Computed values

orthorhombic silicon disulfide was studied in LDA (remark: doubtful: it relaxed to a cell whose proportions differ from the given one's by over 8%), where its mean atomic volume equals 22.7 Å3/atom. In the lab, it shows a volume of 24.65 Å³/atom (diffraction).
orthorhombic antimony trifluoride [Ama2] (at a pressure of 0.5 GPa) was studied in rVV10, where its mean atomic volume equals 15.5 Å3/atom. Experiment gives SbF3 (Ama2) at ambient pressure a volume of 16.76 Å³/atom (diffraction).
orthorhombic TaRuPtPd [Pmmm] was studied in GGA-PBEsol, where its mean atomic volume equals 14.8 Å3/atom.
Within PBE0+SOC, tetragonal AgGa2AsTe2 [I-4m2] is found to have a mean atomic volume of 28.0 Å3/atom.
SrMnIrAs2 [F222] was studied in GGA-PBEsol, where its mean atomic volume equals 19.2 Å3/atom.
orthorhombic La2AgPt5Al4 [Cmmm] was studied in GGA-PBEsol, where its mean atomic volume equals 18.1 Å3/atom.
orthorhombic Ta2TiWSi4 [Pmm2] was studied in PET-OMAD-S (machine-learned potential), where its mean atomic volume equals 15.0 Å3/atom.
Within r2SCAN+rVV10, AuAlS2 [P2/c] (+2.25% uniaxial strain along [001]) is found to have a mean atomic volume of 18.8 Å3/atom.
Within r2SCAN+D3(BJ), tetragonal ScInN2 [P4/nmm] is found to have a mean atomic volume of 11.9 Å3/atom.
trigonal InAl3P3Sb [P3m1] was studied in GGA-PBEsol, where its mean atomic volume equals 23.7 Å3/atom.
orthorhombic Bi2Se2Te [Immm] was studied in r²SCAN, where its mean atomic volume equals 34.6 Å3/atom. Measurements on Bi2Se2Te (R-3m) find a volume of 29.43 Å³/atom (diffraction).
trigonal lithium gallium telluride [P3m1] was studied in r2SCAN+rVV10, where its mean atomic volume equals 26.6 Å3/atom.
Within r²SCAN, tetragonal Ag2CuAsO4 [I-4] is found to have a mean atomic volume of 14.0 Å3/atom.
HfGeS [P4/nmm] was studied in r2SCAN+SOC, where its mean atomic volume equals 17.3 Å3/atom. When HfGeS (P4/nmm) is measured, the volume is 17.25 Å³/atom (diffraction).
cubic RuAl2 [Fm-3m] was studied in LDA, where its mean atomic volume equals 16.1 Å3/atom.
Ni2Al [Cmc21] (at 5 GPa) was studied in r2SCAN+rVV10, where its mean atomic volume equals 11.2 Å3/atom.
Within r²SCAN, rhombohedral Cs2SnHgBr6 [R-3] is found to have a mean atomic volume of 37.0 Å3/atom.
Pd2AuSn2 [P-3m1] was studied in AM05, where its mean atomic volume equals 19.3 Å3/atom.
Within r²SCAN, monoclinic La4Ni3Ir [Pm] is found to have a mean atomic volume of 27.1 Å3/atom.
cubic ScZnNiIn [F-43m] was studied in LDA, where its mean atomic volume equals 15.3 Å3/atom.
Within r²SCAN, W3TiC4 [Amm2] is found to have a mean atomic volume of 10.5 Å3/atom.
monoclinic Ti2CuPdAl2 [C2/m] was studied in SevenNet-0 (machine-learned potential), where its mean atomic volume equals 15.4 Å3/atom.
VReSb4 [Cm] was studied in AM05, where its mean atomic volume equals 20.7 Å3/atom.
IrSiGe [Pmn21] was studied in LDA, where its mean atomic volume equals 16.0 Å3/atom.